HSEsol predicts that Pd5SnP (P4/mmm, no. 123) has a computed energy band gap of 0.00 eV.
AM05 gives V2Al (I4/mmm, no. 139) an average DOS within approximately ±0.2 eV of the Fermi level of 0.902 states/eV per atom and a mean Fermi velocity ⟨vF⟩ of 2.812 10⁵ m/s.
r2SCAN meta-GGA gives CaLaIr (P3m1, no. 156) (remark: doubtful) an electrical resistivity at 300 K of 58.8 μΩ-cm.
CHGNet 0.3.0 (machine-learned potential) predicts that stannite Cu2CdSnSe4 (I-42m, no. 121) (remark: without LO-TO splitting) has a highest optical phonon frequency at Γ of 152 cm^-1.
DFT (PBEsol) predicts that PtCuAg2 (P4mm) has a lowest optical-branch frequency at the BZ center (negative for an imaginary mode) of 88.22 cm^-1, an ab-plane electron-phonon resistivity at 300 K of 3.226 μΩ-cm, a phonon resistivity ρph parallel to c at T = 300 K of 3.772 μΩ-cm, a λe-ph of 0.148 and an electron mean free path λ (300 K) of 29.61 nm.
r2SCAN meta-GGA gives FePt2Ni (P4/mmm, no. 123) (+0.5% (001) biaxial strain) (remark: without LO-TO splitting) a highest optical phonon frequency at Γ of 229 cm^-1.
DFT (PBEsol) gives LaMnCoGe2 (I-4m2, no. 119) a magnetization M of 0.41 μB per atom.
WC predicts that YAgSeS (Cm, no. 8) (remark: doubtful: it includes the strain energy of another functional's geometry) has an energy relative to the composition-weighted average of YAgS2 and YAgSe2 in their C2/m forms of 8.077 meV/atom.
vdW-DF-cx gives Sc4PTe4 (C2/m, no. 12) (remark: doubtful: it includes the strain energy of another functional's geometry) a formation energy per atom of -1.38 eV/atom.
AM05 predicts that VAu (P21/m, no. 11) (remark: doubtful: it includes the strain energy of another functional's geometry) has a formation energy per atom of 0.00 eV/atom.
When unstrained V2O5 (Pmmn) is measured, the volume is 12.80 Å³/atom (292 K, diffraction). r2SCAN+rVV10 predicts that β-V2O5 (P21/m, no. 11) (+2.4% (001) biaxial strain) has a volume of 11.4 Å³/atom.
DFT-LDA gives cubic perovskite CsHgF3 (-1.2% (111) biaxial strain) (remark: doubtful) a harmonic average of the effective mass of holes over crystal directions of 0.739 m_0.
SCAN+rVV10 predicts that Y3AgZn3Si2 (P-62m, no. 189) (remark: doubtful: it includes the strain energy of another functional's geometry) has a formation energy per atom of -0.65 eV/atom.
PET-OMat-S (machine-learned potential) predicts that RbAu3Si (R3m, no. 160) (+0.5% (11-20) biaxial strain) (remark: without LO-TO splitting) has a highest optical phonon frequency at Γ of 268 cm^-1.
HSE06 hybrid DFT predicts that LaPt2Al3 (P6/mmm, no. 191) has an average DOS within approximately ±0.2 eV of the Fermi level of 0.380 states/eV per atom.
HSE06 hybrid DFT predicts that PdAuIn (Imma) has a lowest optical-branch frequency at the BZ center (negative for an imaginary mode) of 30.00 cm^-1.